Computed values

crystal & space group & case & method & remark & result & observed \\
\hline
Ca$_6$BiSiN$_2$ & Fm$\bar{3}$m, #225 & point defect V$_\text{Ca}$[0], 40-atom cell, from the pure elements & SevenNet-0 (machine-learned potential) & - & ΔE$_f$ 2.97 eV & - \\
ordered Ga$_{0.5}$In$_{0.5}$N & P3m1, #156 & - & r²SCAN & - & bulk modulus B 160 GPa & - \\
(11$\bar{2}$0)-oriented Co$_3$ZnSi$_5$ surface & P3m1, #156 & 5.7 Å film & GGA-PBE & - & calculated bandgap 0.00 eV & - \\
P & Cmce, #64 & point defect S$_\text{P}$, 1 in 24 & PBE+D3(BJ) & - & ΔE$_{sub}$ 0.67 eV & - \\
alpha-Th & - & - & r2SCAN+SOC & - & mean density of states in a window of roughly ±0.4 eV centred on E$_F$ 1.199 states/eV per atom & - \\
rock-salt PbS & - & - & GGA-PBEsol & - & unit-cell edge length a 5.903 Å & a = 5.936 Å (cubic, 299 K) \\
WSeTe & P$\bar{6}$m2, #187 & point defect Bi$_\text{Se}$, 1 in 8 & PBE+D3(BJ) & - & calculated width of the largest electronic gap close to E$_F$ 0.587 eV; calculated E$_{LUMO}$ − E$_{HOMO}$ 0.000 eV & - \\
InAlAsP & P3m1 & (11-20) surface, 8.2 Å film & PET-OMat-S (machine-learned potential) & - & γ$_{surf}$ 0.56 J/m^2 & - \\
(0001)-oriented Cu$_3$Sn surface & P6$_3$/mmc, #194 & 8.5 Å film & r²SCAN & - & ⟨d$_{NN}$⟩ 2.602 Å; film thickness (nucleus to nucleus) 6.760 Å; minimum distance between any two atoms 2.549 Å & - \\
(100)-oriented Ni$_2$CuSn surface & Ama2, #40 & 8.5 Å film & r²SCAN & - & mean density of states in a window of roughly ±0.2 eV centred on E$_F$ 0.630 states/eV per atom & - \\
Zn3CdHg2S6 & P1 & - & PET-OMat-S (machine-learned potential) & - & E$_f$ -0.55 eV atom⁻¹ & - \\
(10$\bar{1}$0)-oriented Pd$_2$Si surface & P$\bar{6}$2m, #189 & 5.6 Å film & r²SCAN & doubtful & mean density of states in a window of roughly ±0.2 eV centred on E$_F$ 0.294 states/eV per atom & - \\
SnGe$_2$SiO$_8$ & C2, #5 & point defect Ga$_\text{Ge}$, 1 in 4 & MACE-MPA-0 (machine-learned potential) & - & ΔE$_{sub}$ 1.22 eV & - \\
Y2InGaAl2N6 & P1 & - & LDA & doubtful: it includes the strain energy of another functional's geometry & E$_f$ -1.26 eV atom⁻¹ & - \\
Cu & - & point defect Pd$_\text{Cu}$, 1 in 27 & PET-MAD-S 1.6 (machine-learned potential) & - & ΔE$_{sub}$ -0.35 eV & - \\
ordered W$_{0.5}$Mo$_{0.5}$S$_2$ & R3m, #160 & point defect V$_\text{S}$[0] (site 4 of 4), 24-atom cell, from the pure elements & r2SCAN+rVV10 & doubtful: it includes the strain energy of another functional's geometry & ΔE$_f$ 3.20 eV & - \\
SrHfBiSb$_5$ & P4/mmm, #123 & - & LDA & - & mean density of states in a window of roughly ±0.4 eV centred on E$_F$ 0.596 states/eV per atom & - \\
(111)-oriented Co$_3$Fe surface & Pm$\bar{3}$m, #221 & 4.0 Å film & GGA-PBEsol & - & ⟨d$_{NN}$⟩ 2.386 Å; film thickness (nucleus to nucleus) 1.950 Å; minimum distance between any two atoms 2.380 Å & - \\
(100)-oriented Ta$_2$O$_5$ surface & Pmmn, #59 & 3.8 Å film & HSE06@PBE & - & calculated minimum direct band gap 4.913 eV & bulk Ta2O5 (Amm2): band gap = 4.0 eV (powder, diffuse reflectance) \\
CoNiSi$_4$ & P4/mmm, #123 & point defect Co$_\text{Ni}$[0], 24-atom cell & GGA-PBE & - & mean density of states in a window of roughly ±0.4 eV centred on E$_F$ 0.225 states/eV per atom & - \\
MgZn$_5$O$_6$ & C2, #5 & - & GGA-PBEsol & - & V/N 11.8 Å^3/atom & - \\
(001)-oriented RuO$_2$ surface & P4$_2$/mnm, #136 & 4.6 Å film & GGA-PBEsol & - & γ$_{surf}$ 2.31 J/m^2 & - \\
CuGaSTe & Pm, #6 & - & PBE+D3(BJ) & - & mean density of states in a window of roughly ±0.2 eV centred on E$_F$ 0.483 states/eV per atom & - \\
(11$\bar{2}$0)-oriented NbS surface & P$\bar{6}$m2, #187 & 6.5 Å film & MS2 & doubtful: it includes the strain energy of another functional's geometry & γ$_{surf}$ 1.33 J/m^2 & - \\
K$_2$BiNbO$_6$ & Fm$\bar{3}$m, #225 & - & MACE-MPA-0 (machine-learned potential) & - & Debye temperature from elastic wave velocities 531.9 K & - \\
(100)-oriented PbSi$_2$C$_3$ surface & Imm2, #44 & 9.8 Å film & HSE06 & - & calculated minimum direct band gap 1.318 eV & - \\
ordered Si$_{0.5}$Ge$_{0.125}$Sn$_{0.375}$ & P2, #3 & point defect As$_\text{Sn}$ (next to 2 Si and 2 Sn), 8.33% As & GGA-PBEsol & doubtful & mean density of states in a window of roughly ±0.4 eV centred on E$_F$ 0.150 states/eV per atom & - \\
InAlSeTe & - & free-standing 2D crystal & GGA-PBE & doubtful & electron affinity χ 4.40 eV & - \\
α-Ga$_2$O$_3$ & - & - & WC & - & calculated bandgap 2.65 eV & band gap = 5.1 eV (α, corundum) \\
PtS & P4$_2$/mmc, #131 & point defect Cl$_\text{S}$, under -0.75% of biaxial strain in the (001) plane, 1 in 16 & r2SCAN+SOC & doubtful: it includes the strain energy of another functional's geometry & ΔE$_{sub}$ 1.86 eV & - \\
Ta$_4$Fe$_4$BiSb$_3$ & P$\bar{4}$3m, #215 & - & GGA-PBEsol & - & electron effective mass 0.35 mₑ & - \\
Al$_2$GaInO$_{12}$Sc$_4$ & No. 146 & - & HSE06 & doubtful: it includes the strain energy of another functional's geometry & formation energy referenced to the R3 phases of Sc$_2$InAlO$_6$ and Sc$_2$GaAlO$_6$ -8.110 meV per atom & - \\